Within r²SCAN, Ta6NbPd (Cmmm) is found to have a Drude plasma frequency of 4.55 eV, a root-mean-square Fermi velocity of 4.06 ×10⁵ m/s, a resistivity–mean free path product (ρλ) of 10.9 ×10⁻¹⁶ Ω m², a minimum plasma frequency of 3.71 eV, a maximum Drude plasma frequency of 5.33 eV and a ρλ along the most favorable axis of 8.70 ×10⁻¹⁶ Ω m². Zr4PN2 (Cmcm) was studied in r²SCAN, where its Im ε_inter at ħω = 3 eV equals 11 and its Im ε_inter at ħω = 5 eV equals 8.6. Within r²SCAN+U+rVV10, KYCrCl6 (C2/c) is found to have a Cr–Cl nearest-neighbor distance of 2.41 Å, an Y–Cl nearest-neighbor distance of 2.58 Å and a K–Cl nearest-neighbor distance of 3.06 Å. Within r²SCAN, CaGa4 (I4/mmm) is found to have a D(EF) of 0.15 per eV per atom. Within r²SCAN+U, Sr2CoReO6 (P21/c) is found to have a K0 of 148 GPa. Ca3ScPd4 (P4/mmm) was studied in r²SCAN, where its reflectivity (450 nm) equals 44 %, its reflectivity (550 nm) equals 61 %, its reflectivity (633 nm) equals 71 % and its reflectivity (650 nm) equals 72 %. RaCo2(AsO4)2 (R-3) was studied in r²SCAN+U, where its effective mass of electrons equals 0.40 m0. Within r²SCAN+U, CsBaFe3F12 (C2/c) is found to have a b-axis hole effective mass of 12 m0. Within r²SCAN, LaCu4Al6 (P-6m2) is found to have a Cu–Al nearest-neighbor distance of 2.46 Å and a La–Al nearest-neighbor distance of 3.20 Å. BaIrIn5 (P4/mmm) was studied in r²SCAN, where its average partial charge on barium by Bader partitioning equals 1.02 e, its average partial charge on iridium by Bader partitioning equals -1.34 e and its average partial charge on indium by Bader partitioning equals 0.06 e. Within r²SCAN+U, NaV3(PO4)3 (Ima2) is found to have a formation energy of -2.57 eV/atom. C3H8NaO6P (P21/c) was studied in r²SCAN+rVV10, where its average partial charge on sodium by Bader partitioning equals 0.89 e, its average partial charge on hydrogen by Bader partitioning equals 0.26 e, its average partial charge on carbon by Bader partitioning equals 0.55 e, its average partial charge on phosphorus by Bader partitioning equals 3.36 e and its average partial charge on oxygen by Bader partitioning equals -1.34 e. Na6InBr8 (Fm-3m) was studied in r²SCAN+rVV10, where its computed lowest direct bandgap equals 0.52 eV. Within HSE06, TlAgTeBr6 (P312) is found to have a computed VBM–CBM gap of 2.34 eV. NiAgBi2 (P-3m1) was studied in r²SCAN, where its computed VBM–CBM gap equals 0.00 eV. GaPO4 (R-3) was studied in r²SCAN shifted to the HSE06 gap, where its static index of refraction (electronic only) equals 1.35, its electronic dielectric constant equals 1.83, its n at 589 nm equals 1.36, its birefringence in the long-wavelength limit equals 0.000, its double refraction for 589 nm light equals 0.000 and its Abbe no. equals 71. As measured, GaPO4 (P3121) has an electronic permittivity of 2.57 (optical). As measured, GaPO4 (cristobalite type) has a refractive index of 1.56 (at 589 nm). LaRh3Bi2 (P21/m) was studied in r²SCAN, where its Im ε_inter at ħω = 3 eV equals 13 and its Im ε_inter at ħω = 5 eV equals 9.1. Within r²SCAN, Na4CuAgAs2 (C2/m) is found to have a ΔE_hull of 0.0 meV per atom, a cohesive energy of 2.57 eV/atom and a crystallographic density Dx of 3.96 g/cc. Within r²SCAN+rVV10 shifted to the HSE06 gap, Sr2ZnBiAs (Cmc21) is found to have a na(589 nm) of 4.11, a refractive index at 589 nm for light polarized along b of 3.83 and a refractive index for 589 nm light polarised parallel to the c-axis of 3.96. Cu3Al2 (R-3m) was studied in r²SCAN, where its n(Cu 3d) per atom summed over filled states equals 9.7, its copper 3d band centre (filled states only, Fermi level at zero) equals -4.05 eV, its n(Al 3p) per atom summed over filled states equals 2.7 and its aluminum 3p band centre (filled states only, Fermi level at zero) equals -4.54 eV. Within r²SCAN, Ti3Ir2Pt (P4/mmm) is found to have a formation energy of -0.95 eV/atom. Zr3VPt12 (P4/mmm) was studied in r²SCAN, where its magnetic moment equals 0.00 μB/atom. Within r²SCAN, HfTa5Mo6 (Immm) is found to have a Re εr at 633 nm wavelength of -2.5 and an imaginary part of the dielectric function at 633 nm of 14. Within r²SCAN, Ti4IrAg (P4/mmm) (remark: metallic, and in good metals electrons carry most of the heat) is found to have an electronic thermal conductivity κe at 300 K estimated using the Wiedemann-Franz law of 28 W/m-K, a bulk/shear modulus ratio of 2.02, a longitudinal wave velocity of 5.43 km/s, a shear sound velocity of 2.96 km/s, an average acoustic velocity of 3.30 km/s, a Debye temperature of 388 K and a κ_min of 0.98 W/m-K. PaHf2Se6 (C2/m) was studied in r²SCAN+rVV10, where its mean Bader basin volume V_Bader of Pa equals 20.6 Å3, its mean Bader basin volume V_Bader of Hf equals 13.3 Å3 and its mean Bader basin volume V_Bader of Se equals 33.0 Å3. Within r²SCAN+rVV10, FrLiS (P4/nmm) is found to have a mh (∥ ab) of 1.1 m0. Within r²SCAN, CuAuSb2 (Amm2) is found to have a n(Sb 5p) per atom summed over filled states of 3.4 and an antimony 5p band centre (filled states only, Fermi level at zero) of -3.36 eV. Within r²SCAN+U, Ba2Ag2CuZnF14 (C2/c) is found to have a magnetic moment of 0.00 μB/atom. Within r²SCAN, ScMg2Al (Cmcm) is found to have a small-sphere absorption in water over the 400–700 nm range of 17 μm²/μm³ and a small-sphere absorption in water over the 700–1350 nm range of 4.2 μm²/μm³. Ag5Ni2F12 (C2/m) was studied in r²SCAN+U, where its μ0M equals 0.13 T. Within r²SCAN+U, Mg8Mn3O11 (R-3m) is found to have an effective mass of electrons of 0.46 m0. Within r²SCAN, PdAl2 (Fm-3m) is found to have a D(EF) of 0.37 per eV per atom.